Calculated properties

LiNbO3-type zinc metatitanate (No. 161), uniaxial strain ∥ [1-100]: +0.5%
functional: DFT (PBE)
unit-cell edge length a: 5.157 Å
cell length c: 13.93 Å
theoretical density: 5.027 g cm⁻³
average nearest-neighbor distance ⟨dNN⟩: 1.902 Å
distance from titanium to the closest atom in its first coordination shell: 1.865 Å
distance from Ti to its farthest first-shell neighbor: 1.872 Å
measured: unstrained ZnTiO3 (R3c): a = 5.095, c = 13.718 Å (powder X-ray diffraction); unstrained ZnTiO3 (R-3): density 5.16 g/cm³

SrEuTi2O6 (Fm-3m), at 9 GPa
functional: DFT (PBEsol)
unit-cell edge length a: 7.663 Å
theoretical density: 6.368 g cm⁻³
average nearest-neighbor distance ⟨dNN⟩: 2.074 Å
distance from oxygen to the closest atom in its first coordination shell: 1.916 Å
distance from O to its farthest first-shell neighbor: 1.916 Å
volumetric change: -4.229 %

trigonal ordered Hf0.4Zr0.6S1.4Se0.6 (No. 156), (0001) biaxial strain, ε = -3%
functional: rev-vdW-DF2
unit-cell edge length a: 3.563 Å
cell length c: 29.97 Å
theoretical density: 5.505 g cm⁻³
average nearest-neighbor distance ⟨dNN⟩: 2.561 Å
distance from selenium to the closest atom in its first coordination shell: 2.653 Å
distance from Se to its farthest first-shell neighbor: 2.677 Å

orthorhombic Zn3PSb (No. 25), (001) biaxial strain, ε = -2.4%
functional: DFT (PBEsol)
unit-cell edge length a: 3.856 Å
lattice parameter b: 4.069 Å
cell length c: 6.399 Å
theoretical density: 5.771 g cm⁻³
average nearest-neighbor distance ⟨dNN⟩: 2.471 Å
distance from antimony to the closest atom in its first coordination shell: 2.642 Å

rhombohedral ordered Ta0.5Nb0.5As (No. 166)
functional: DFT (r2SCAN)
unit-cell edge length a: 3.702 Å
cell length c: 18.31 Å
theoretical density: 9.711 g cm⁻³
average nearest-neighbor distance ⟨dNN⟩: 2.621 Å

tetragonal SrNi2As2 (No. 139)
functional: DFT (PBE)
unit-cell edge length a: 4.158 Å
cell length c: 10.65 Å
theoretical density: 6.401 g cm⁻³
average nearest-neighbor distance ⟨dNN⟩: 2.564 Å
distance from nickel to the closest atom in its first coordination shell: 2.380 Å
distance from Ni to its farthest first-shell neighbor: 2.380 Å
measured: a = 4.148, c = 10.231 Å (ThCr2Si2-type collapsed tetragonal, single crystal, 300 K, single-crystal XRD)

tetragonal Pb2SnHfO6 (No. 123)
functional: DFT (PBEsol)
unit-cell edge length a: 4.105 Å
cell length c: 8.138 Å
theoretical density: 9.777 g cm⁻³
average nearest-neighbor distance ⟨dNN⟩: 2.208 Å
shortest Pb nearest-neighbor distance: 2.878 Å

orthorhombic ordered Na0.5Li0.5MgF3 (No. 38), (100) biaxial strain, ε = +1%
functional: DFT (r2SCAN)
unit-cell edge length a: 7.224 Å
lattice parameter b: 2.968 Å
cell length c: 9.698 Å
theoretical density: 3.075 g cm⁻³
average nearest-neighbor distance ⟨dNN⟩: 2.004 Å
distance from lithium to the closest atom in its first coordination shell: 1.976 Å

trigonal Hg2AsI (No. 156)
functional: DFT (PBEsol)
unit-cell edge length a: 4.168 Å
cell length c: 7.691 Å
theoretical density: 8.655 g cm⁻³
average nearest-neighbor distance ⟨dNN⟩: 2.791 Å

wurtzite InAs (P63mc), -1% biaxial strain in the (0001) plane
functional: DFT (PBEsol)
unit-cell edge length a: 4.253 Å
cell length c: 7.099 Å
theoretical density: 5.667 g cm⁻³
average nearest-neighbor distance ⟨dNN⟩: 2.619 Å
distance from arsenic to the closest atom in its first coordination shell: 2.619 Å
distance from As to its farthest first-shell neighbor: 2.638 Å
measured: unstrained InAs (F-43m): density 5.68 g/cm³ (300 K); unstrained InAs (wurtzite, P63mc): a = 4.274 Å

tetragonal WTiO4 (No. 119)
functional: DFT (PBE)
unit-cell edge length a: 3.930 Å
cell length c: 8.700 Å
theoretical density: 7.307 g cm⁻³
average nearest-neighbor distance ⟨dNN⟩: 1.967 Å
distance from tungsten to the closest atom in its first coordination shell: 1.966 Å
distance from W to its farthest first-shell neighbor: 2.055 Å

SnGeSeTe (R3m)
functional: DFT (PBE)
unit-cell edge length a: 4.240 Å
cell length c: 21.70 Å
theoretical density: 5.866 g cm⁻³
average nearest-neighbor distance ⟨dNN⟩: 2.867 Å
distance from selenium to the closest atom in its first coordination shell: 2.864 Å
distance from Se to its farthest first-shell neighbor: 3.110 Å

trigonal HfSSe (No. 164)
functional: PBE+D3(BJ)
unit-cell edge length a: 3.661 Å
cell length c: 11.82 Å
theoretical density: 7.009 g cm⁻³
average nearest-neighbor distance ⟨dNN⟩: 2.605 Å
distance from sulfur to the closest atom in its first coordination shell: 2.553 Å
distance from S to its farthest first-shell neighbor: 2.553 Å
measured: a = 3.694 Å (CdI2 type)

cubic TiRhPdSn (No. 216), pressurized to 15 GPa
functional: DFT (PBEsol)
unit-cell edge length a: 6.184 Å
theoretical density: 10.56 g cm⁻³
average nearest-neighbor distance ⟨dNN⟩: 2.678 Å

monoclinic In2Ga5As7 (No. 8), Cm ordering, 48% unlike pairs
functional: DFT (PBE)
unit-cell edge length a: 13.79 Å
lattice parameter b: 4.155 Å
cell length c: 12.50 Å
theoretical density: 5.138 g cm⁻³
average nearest-neighbor distance ⟨dNN⟩: 2.519 Å
angle β between the conventional lattice vectors a and c: 95.84 degrees

orthorhombic NbMo5 (No. 65), (001) biaxial strain, ε = -1%
functional: DFT (PBEsol)
unit-cell edge length a: 3.118 Å
lattice parameter b: 4.426 Å
cell length c: 13.47 Å
theoretical density: 10.23 g cm⁻³
average nearest-neighbor distance ⟨dNN⟩: 2.702 Å
distance from molybdenum to the closest atom in its first coordination shell: 2.699 Å

thortveitite-type indium digermanate, (001) biaxial strain, ε = -1.5%
functional: DFT (PBEsol)
unit-cell edge length a: 6.558 Å
lattice parameter b: 8.736 Å
cell length c: 5.028 Å
theoretical density: 5.723 g cm⁻³
average nearest-neighbor distance ⟨dNN⟩: 1.820 Å
distance from germanium to the closest atom in its first coordination shell: 1.730 Å
measured: In2Ge2O7 (C2/m): a = 6.647, b = 8.773, c = 4.918 Å (300 K, X-ray diffraction, on the paper's own axes)

rhombohedral ordered Sn0.5Ge0.5 (No. 160), (0001) biaxial strain, ε = +3%
functional: DFT (PBEsol)
unit-cell edge length a: 4.441 Å
cell length c: 52.75 Å
theoretical density: 5.290 g cm⁻³
average nearest-neighbor distance ⟨dNN⟩: 2.632 Å
distance from tin to the closest atom in its first coordination shell: 2.651 Å
distance from Sn to its farthest first-shell neighbor: 2.830 Å

rhombohedral perovskite lanthanum gallium oxide, uniaxial strain ∥ [0001]: -0.75%
functional: DFT (PBE)
unit-cell edge length a: 5.605 Å
cell length c: 13.36 Å
theoretical density: 7.035 g cm⁻³
average nearest-neighbor distance ⟨dNN⟩: 2.084 Å
distance from lanthanum to the closest atom in its first coordination shell: 2.414 Å
distance from La to its farthest first-shell neighbor: 2.414 Å
measured: unstrained LaGaO3 (perovskite, Pnma): density 7.208 g/cm³ (from unit-cell volume); unstrained LaGaO3 (trigonal, R-3c): a = 5.543, c = 13.437 Å

HfTiO4 (P-421m), -2.4% biaxial strain in the (110) plane
functional: DFT (PBE)
unit-cell edge length a: 4.727 Å
cell length c: 6.065 Å
theoretical density: 7.119 g cm⁻³
average nearest-neighbor distance ⟨dNN⟩: 1.959 Å
distance from titanium to the closest atom in its first coordination shell: 1.922 Å
distance from Ti to its farthest first-shell neighbor: 2.039 Å
measured: unstrained HfTiO4 (Pbcn): density 7.21 g/cm³

orthorhombic TaAlF5 (No. 71), (001) biaxial strain, ε = +1.5%
functional: PBE+D3(BJ)
unit-cell edge length a: 3.441 Å
lattice parameter b: 7.250 Å
cell length c: 7.790 Å
theoretical density: 5.177 g cm⁻³
average nearest-neighbor distance ⟨dNN⟩: 1.841 Å
distance from aluminum to the closest atom in its first coordination shell: 1.720 Å

trigonal ordered Hg0.5Cd0.5Se (No. 156), pressurized to 2 GPa
functional: DFT (PBE)
unit-cell edge length a: 4.344 Å
cell length c: 7.097 Å
theoretical density: 6.741 g cm⁻³
average nearest-neighbor distance ⟨dNN⟩: 2.655 Å
distance from cadmium to the closest atom in its first coordination shell: 2.648 Å
distance from Cd to its farthest first-shell neighbor: 2.653 Å

Rb2GdAgCl6 (Fm-3m)
functional: PBE+U
unit-cell edge length a: 10.82 Å

rhombohedral Ga5AlP2As4 (No. 146), pressurized to 4 GPa
functional: DFT (PBEsol)
unit-cell edge length a: 6.711 Å
cell length c: 19.19 Å
theoretical density: 4.907 g cm⁻³
average nearest-neighbor distance ⟨dNN⟩: 2.359 Å
distance from gallium to the closest atom in its first coordination shell: 2.333 Å
distance from Ga to its farthest first-shell neighbor: 2.423 Å